Benchmark for LaSb5O12 (R-3m)

Lattice constant c
- calculated, r2SCAN: 16.55 Å
- calculated, PBEsol: 16.48 Å
- experiment: 16.467 Å (293 K, diffraction)

Highest zone-center phonon (calculated without LO-TO splitting)
- calculated, r2SCAN: 806 cm⁻¹
- experiment: 794 cm⁻¹ (powder, FTIR absorption)

Lattice constant a
- calculated, PBEsol: 7.309 Å
- calculated, r2SCAN: 7.307 Å
- experiment: 7.271 Å (293 K, diffraction)

Volume
- calculated, PET-OMat-S (machine-learned potential): 14.65 Å³/atom
- calculated, CHGNet 0.3.0+D3(BJ) (machine-learned potential): 14.01 Å³/atom
- calculated, MACE-MPA-0 (machine-learned potential): 14.64 Å³/atom
- calculated, revPBE: 15.49 Å³/atom
- calculated, PW91: 14.67 Å³/atom
- calculated, PBEsol: 14.18 Å³/atom
- calculated, r2SCAN: 14.17 Å³/atom
- experiment: 13.96 Å³/atom (293 K, diffraction)